{"compound": "triclinic H₂GaCl₅", "space_group": "P1", "method": "G0W0+BSE", "binding energy of the lowest direct exciton [eV]": 1.778, "energy of the lowest bright exciton [eV]": 6.133, "refractive index at 589 nm with excitons": 1.686}
{"compound": "theta-Al2O3", "space_group": "C2/m", "system": "+2% biaxial strain in the (001) plane", "method": "HSE06+BSE", "binding energy of the lowest direct exciton [eV]": 0.523, "energy of the lowest bright exciton [eV]": 5.934, "refractive index at 589 nm with excitons": 1.772, "observed": "unstrained Al2O3 (R-3c): exciton binding = 0.13 eV (from a model of the critical points, by vacuum ultraviolet spectroscopy); unstrained Al2O3 (corundum, R-3c): refractive index = 1.768 (at 589.3 nm, birefringent)"}
{"compound": "monoclinic NaLi₃B₂F₁₀", "space_group": "C2/m", "system": "+1% biaxial strain in the (001) plane", "method": "G0W0+BSE", "binding energy of the lowest direct exciton [eV]": 2.253, "energy of the lowest bright exciton [eV]": 10.35, "refractive index at 589 nm with excitons": 1.316}
{"compound": "LiO2Cl", "space_group": "Cmcm", "method": "G0W0+BSE", "binding energy of the lowest direct exciton [eV]": 3.320, "energy of the lowest bright exciton [eV]": 6.962, "refractive index at 589 nm with excitons": 1.587}
{"compound": "hexagonal LuCuO₂", "space_group": "P6₃/mmc", "method": "HSE06+BSE", "remark": "doubtful", "binding energy of the lowest direct exciton [eV]": 0.836, "refractive index at 589 nm with excitons": 2.354}
{"compound": "trigonal Y₂CN₂O₂", "space_group": "P3̄m1", "system": "+3% biaxial strain in the (0001) plane", "method": "HSE06+BSE", "binding energy of the lowest direct exciton [eV]": 0.693, "refractive index at 589 nm with excitons": 2.050}
{"compound": "orthorhombic BN", "space_group": "Fmm2", "system": "+6.75% shear strain between [001] and [100]", "method": "HSE06+BSE", "binding energy of the lowest direct exciton [eV]": 0.769, "energy of the lowest bright exciton [eV]": 5.033, "refractive index at 589 nm with excitons": 2.200, "observed": "unstrained BN (cubic, F-43m): refractive index = 2.12; unstrained BN (hexagonal, P63/mmc): exciton binding energy = 130 meV, or 0.13 eV"}
{"compound": "monoclinic MgGeP₂O₈", "space_group": "C2/m", "system": "-2% uniaxial strain along [001]", "method": "HSE06+BSE", "binding energy of the lowest direct exciton [eV]": 0.806, "refractive index at 589 nm with excitons": 1.789}
{"compound": "Mg4S5O3", "space_group": "R3", "method": "HSE06+BSE", "binding energy of the lowest direct exciton [eV]": 0.837}
{"compound": "Y6WO12", "space_group": "R-3", "system": "-1.2% uniaxial strain along [0001]", "method": "HSE06+BSE", "binding energy of the lowest direct exciton [eV]": 1.112, "energy of the lowest bright exciton [eV]": 4.058, "refractive index at 589 nm with excitons": 2.160}
{"compound": "In2TaNbO8", "space_group": "P2", "system": "+1.5% biaxial strain in the (010) plane", "method": "HSE06+BSE", "binding energy of the lowest direct exciton [eV]": 0.605, "energy of the lowest bright exciton [eV]": 4.477, "refractive index at 589 nm with excitons": 2.285}
{"compound": "RbK2H2F", "space_group": "I4/mmm", "system": "-0.75% biaxial strain in the (001) plane", "method": "HSE06+BSE", "binding energy of the lowest direct exciton [eV]": 1.227, "energy of the lowest bright exciton [eV]": 3.737, "refractive index at 589 nm with excitons": 1.814}
{"compound": "monoclinic KLiMgO₂", "space_group": "C2/m", "method": "HSE06+BSE", "binding energy of the lowest direct exciton [eV]": 0.695, "energy of the lowest bright exciton [eV]": 4.500, "refractive index at 589 nm with excitons": 1.785}
{"compound": "rhombohedral CaHfO₃", "space_group": "R3c", "method": "HSE06+BSE", "binding energy of the lowest direct exciton [eV]": 0.610, "energy of the lowest bright exciton [eV]": 5.985, "refractive index at 589 nm with excitons": 2.086}
{"compound": "orthorhombic TeO₂", "space_group": "Fdd2", "system": "+3% biaxial strain in the (001) plane, other dimensions held", "method": "HSE06+BSE", "binding energy of the lowest direct exciton [eV]": 0.507, "energy of the lowest bright exciton [eV]": 4.348, "refractive index at 589 nm with excitons": 2.340, "observed": "unstrained TeO2 (P41212): refractive index = 2.35"}
{"compound": "Cs2PbF2Cl2", "space_group": "I4/mmm", "method": "HSE06+BSE", "binding energy of the lowest direct exciton [eV]": 0.703, "energy of the lowest bright exciton [eV]": 3.744, "refractive index at 589 nm with excitons": 1.904}